Calculated properties

NaIrSi3 (space group I4mm) was studied in PBEsol, where its heat of formation equals -0.28 eV/atom.
A two-dimensional crystal of Bi2SeTe2 (uniaxial ΔL/L0 = +1% along the in-plane direction orthogonal to a shortest lattice vector) was studied in PBE (remark: doubtful), where its ionization potential (IP) equals 5.93 eV.
Nb3TaCN3 (space group R3m) was studied in PBE, where its heat of formation equals -0.91 eV/atom.
ordered ZnSe0.5Te0.5 (space group R3m) was studied in LAK, where its atomic volume equals 27.0 Å³/atom.
Within TPSS, ScNbMo2Fe2 intermetallic (space group Imm2) (under uniaxial strain of -1% in the [010] direction) is found to have a density of electronic states g(E) within roughly 0.2 eV on either side of the Fermi level of 1.066 states/eV per atom.
Within MACE-MPA-0 (machine-learned potential), sodium zinc germanide (NaZn2Ge2) (space group I4/mmm) (under uniaxial strain of -2% in the [001] direction) is found to have a frequency of the lowest Γ-point optical mode (negative values denote imaginary frequencies) of -25.04 1/cm.
Within r2SCAN, ZrSiC2 (space group R3m) (under uniaxial strain of +2.25% in the [0001] direction) is found to have an a of 3.291 angstrom, a lattice constant c of 17.28 angstrom, a mass per unit volume of 4.406 g/cm³, a mean nearest-neighbour distance of 1.989 angstrom, a shortest bond length from Zr to its first coordination sphere of 2.125 angstrom and a longest Zr bond length in the first coordination shell of 2.301 angstrom.
hexagonal PdTe was studied in LDA, where its density of electronic states g(E) within roughly 0.2 eV on either side of the Fermi level equals 0.491 states/eV per atom and its mean carrier speed at the Fermi energy equals 5.877 10⁵ m/s.
gallium zinc indium oxide (GaZnInO4) (space group R3m) (keeping the GaCdInO4 lattice) was studied in LDA, where its average electron effective mass equals 0.16 m0. As measured, unstrained GaZnInO4 (amorphous) has an electron mass of 0.34 m_e.
calcium fluoride (CaF2) (space group P42/mnm) ((001) plane strained biaxially by +3.6%) was studied in PBE, where its relative change in the (001) interplanar spacing equals -2.282 %.
ZrTiMoSi6 (space group P2) was studied in PBEsol, where its atomic volume equals 14.4 Å³/atom.
Within GFN1-xTB (tight binding), ordered WS1.5Se0.5 (space group Cm) (under an applied pressure of 3 GPa) (remark: doubtful) is found to have an average electron effective mass of 0.60 m0.
Within LDA, normal spinel Zn2SnO4 (space group Fd-3m) (remark: doubtful: it includes the strain energy of another functional's geometry) is found to have a heat of formation of -1.72 eV/atom.
Within r2SCAN, calcium vanadium silicide (CaVSi) (space group P4/nmm) is found to have a calculated electronic band gap of 0.00 eV.
diamond (C) ((001) plane strained biaxially by +1%) was studied in SCC-DFTB (tight binding), where its calculated electronic band gap equals 6.50 eV. Experiment gives unstrained C (diamond, Fd-3m) a band gap of 5.47 eV (300 K).
Within PBE, TiV4Mo (space group F-43m) is found to have a density of electronic states g(E) within roughly 0.2 eV on either side of the Fermi level of 1.356 states/eV per atom.
4H-Ge was studied in PBE, where its a equals 4.073 angstrom, its lattice constant c equals 13.35 angstrom, its mass per unit volume equals 5.031 g/cm³, its mean nearest-neighbour distance equals 2.492 angstrom, its shortest bond length from Ge to its first coordination sphere equals 2.488 angstrom and its longest Ge bond length in the first coordination shell equals 2.513 angstrom. In experiments on it, a = 3.99, c = 13.107 Å (4-layer polytype, powder X-ray diffraction refinement). In experiments on Ge (diamond cubic, Fd-3m), the density is 5.323 g/cm³ (293 K).
Within PBE+D3(BJ), CdSn2CuO4 (space group Pmm2) (at 6 GPa) is found to have an atomic volume of 14.1 Å³/atom.
Zn2SSe (space group P3m1) (-0.75% uniaxial strain along [11-20]) was studied in PET-OMat-S (machine-learned potential), where its frequency of the lowest Γ-point optical mode (negative values denote imaginary frequencies) equals 61.93 1/cm.
Within TPSS, a sheet of As4Se4BrClI2 (+2.25% uniaxial strain along a shortest lattice vector) is found to have an ionization potential (IP) of 5.41 eV.
sulvanite-type NbCu3S4 was studied in PBEsol, where its frequency of the lowest Γ-point optical mode (negative values denote imaginary frequencies) equals 91.88 1/cm, its average high-frequency dielectric constant equals 6.708, its directionally averaged long-wavelength refractive index equals 2.590 and its ne − no equals 0.000.
Within SevenNet-0 (machine-learned potential), B2 IrHf (space group Pm-3m) (remark: doubtful: the cell is unstable against strain in DFT) is found to have a single-crystal elastic constant C11 of 188.1 GPa, a single-crystal elastic constant C12 of 220.8 GPa and a single-crystal elastic constant C44 of 29.21 GPa.
Within PBE+rVV10L, a two-dimensional crystal of molybdenum sulfide (MoS2) is found to have a WF of 5.72 eV.
Within SevenNet-0+D3(BJ) (machine-learned potential), ordered AlP0.5Sb0.5 (space group Ima2) is found to have a heat of formation of -0.28 eV/atom.
YAlN2 (space group I41/amd) was studied in PET-OMat-S (machine-learned potential) (remark: without LO-TO splitting), where its maximum zone-center phonon frequency (no LO-TO splitting) equals 630 1/cm.
ScBi2AlO6 (space group R-3) was studied in mBJ (remark: doubtful), where its average electron effective mass equals 0.56 m0.
alpha-Si3N4 (under uniaxial strain of -1.2% in the [0001] direction) was studied in PBEsol, where its calculated electronic band gap equals 4.37 eV. Experiment gives unstrained Si3N4 (P31c) an optical gap of 5.6 eV (powder, diffuse reflectance edge).
Within r2SCAN, Cs4As3Cl3 (space group Cm) ((001) plane strained biaxially by +2%) is found to have a calculated electronic band gap of 0.56 eV.
Within PBE+D3(BJ), WNbS2Se2 (space group P-6m2) is found to have an atomic volume of 19.1 Å³/atom.
Within PET-MAD-S 1.6 (machine-learned potential), lead zinc selenide (Pb3ZnSe4) (space group R-3m) is found to have an atomic volume of 26.5 Å³/atom.
ordered Ga0.75Al0.25P (space group Pmm2) was studied in PBEsol, where its calculated electronic band gap equals 1.47 eV.
Within TPSS, Mg2PH (space group P-6m2) (at 6 GPa) is found to have a calculated lowest direct band-gap energy E_dir of 3.194 eV.